Computed values

r2SCAN run on monoclinic gallium sesquisulfide, at 4 GPa finished: mean atomic volume = 20.2 Å³ per atom [measured: Ga2S3 (Cc) at ambient pressure: volume 21.34 Å³/atom (294 K, diffraction)]
PBEsol run on Ti3B2 (P4/mbm), same cell size and shape as V3B2 finished: room-temperature resistivity = 30.4 μΩ cm
r2SCAN run on Mg2Rb2PAs (P4mm) finished: directionally averaged hole effective mass (harmonic mean) = 0.705 mₑ
PBEsol run on ordered ZnS0.2Se0.8 (R3m), under biaxial strain of -1.2% in the (11-20) plane finished: mean atomic volume = 21.4 Å³ per atom
GFN1-xTB (tight binding) run on ordered Sn0.25Si0.625Ge0.125 (Pm) finished: longitudinal wave speed cL in a polycrystal = 5.601 km s⁻¹, vt (polycrystal) = 2.837 km s⁻¹, Debye temperature ΘD from the average sound velocity = 326.1 K
PBEsol run on BaRh2Ga3 (P6/mmm) finished: D(E) averaged from about 0.2 eV below to about 0.2 eV above EF = 0.719 states/eV per atom
mBEEF run on ordered Ta0.2Nb0.8N (P-6m2) finished: formation energy = -1.20 eV/atom
HSE06+D3 run on aluminum monotelluride (P-3m1) finished: computed band-gap energy = 1.70 eV
PET-MAD-S 1.6 (machine-learned potential) run on IrW7 (Pm-3) finished: mean atomic volume = 15.8 Å³ per atom
MACE-MPA-0 (machine-learned potential) run on Mg4HgSeTe4 (I-4) finished: bulk modulus K = 35 GPa
HSE06 run on InZnLu2 (P4/mmm) finished: D(E) averaged from about 0.4 eV below to about 0.4 eV above EF = 0.472 states/eV per atom
PBEsol run on ordered chalcopyrite zinc tin phosphide finished: lowest optical phonon frequency at Γ (imaginary shown as negative) = 78.81 cm⁻¹, isotropic average of the lattice thermal conductivity tensor at 300 K = 38.53 W/(m·K), κ_lat ⊥ c at 300 K = 37.38 W/(m·K), κL along the c axis at 300 K = 40.83 W/(m·K), mean phonon thermal conductivity κph at 300 K, excluding phonon-isotope scattering = 44.46 W/(m·K) [measured: thermal conductivity 4.2 W/(m K) (polycrystal, 300 K, flash thermal diffusivity)]
r2SCAN run on BaPdZnSi (R3m) finished: mean atomic volume = 23.5 Å³ per atom
PET-OMAD-S (machine-learned potential) run on Ni6CuNb (Cmmm), under biaxial strain of -3% in the (001) plane finished: strain-induced change in total energy = 23.21 meV/atom, mean in-plane normal stress in the tension-positive convention = -10.93 GPa
HSE06 run on Ni2PtSi (I4/mcm) finished: D(E) averaged from about 0.4 eV below to about 0.4 eV above EF = 0.295 states/eV per atom
r2SCAN run on ordered Mo0.25W0.75O3 (Pm), under biaxial strain of +1.6% in the (001) plane finished: computed smallest direct gap = 1.226 eV
r²SCAN+D3(BJ) run on CdCaAsCl (R-3m) finished: average electron effective mass = 0.19 mₑ
r2SCAN run on Pd7Ag (Fm-3m) (remark: doubtful) finished: D(E) averaged from about 0.2 eV below to about 0.2 eV above EF = 1.471 states/eV per atom
HSE06 run on ZrSc7Sn4 (I-42m) finished: mean atomic volume = 23.7 Å³ per atom
PBEsol run on AlKTe2 (C2/c) finished: total (electronic + ionic) dielectric constant = 9.0
PBEsol run on Al2PdIr2FeTi2 (P-4m2), +2% biaxial strain in (001), no Poisson relaxation (remark: without LO-TO splitting) finished: highest-frequency Γ mode without LO–TO splitting = 328 cm⁻¹
r²SCAN+rVV10 run on CuNb2S5O (P1), +4.5% uniaxial strain along [010], other dimensions held finished: D(E) averaged from about 0.2 eV below to about 0.2 eV above EF = 0.271 states/eV per atom, strain-induced change in total energy = 11.20 meV/atom, uniaxial stress (tension positive) = 3.791 GPa
HSE06 run on In2La3 (Immm), under biaxial strain of -1.2% in the (010) plane finished: computed band-gap energy = 0.00 eV
vdW-DF-cx run on ordered Cd0.75Hg0.25Se (Pm-3m) finished: D(E) averaged from about 0.4 eV below to about 0.4 eV above EF = 0.254 states/eV per atom, max. Γ phonon freq. (computed cell) = 166.1 cm⁻¹
r2SCAN run on ordered Sn0.875Ge0.125 (Cm) finished: mass density = 5.569 g/cm3, mean nearest-neighbour (NN) spacing = 2.755 Å, cell parameter a = 16.95 Å, b = 4.552 Å, c-axis length = 7.886 Å, conventional-cell β = 117.6 deg
SevenNet-l3i5 (machine-learned potential) run on ScSb3S6 (R-3) finished: formation energy = -0.61 eV/atom
r2SCAN run on AlSc2In (Cmcm), on the lattice of MgSc2In finished: D(E) averaged from about 0.2 eV below to about 0.2 eV above EF = 0.572 states/eV per atom
PBEsol run on cesium hexafluorohafnate (P-3m1), same cell size and shape as Fr2HfF6 (remark: without LO-TO splitting) finished: highest-frequency Γ mode without LO–TO splitting = 565 cm⁻¹
HSE06 run on BiTlSTe (R3m) finished: formation energy = -0.37 eV/atom
PBEsol run on ordered Mg0.5Zn0.5O (P-4m2), at 10 GPa finished: computed smallest direct gap = 2.125 eV [measured: Mg0.5Zn0.5O (alloy, P63mc): band gap 4.5 eV (film)]
MACE-MPA-0 (machine-learned potential) run on Al2CS (I-42d) (remark: without LO-TO splitting) finished: highest-frequency Γ mode without LO–TO splitting = 644 cm⁻¹
HSE06 run on InLaOTe2 (Aem2) finished: directionally averaged hole effective mass (harmonic mean) = 0.450 mₑ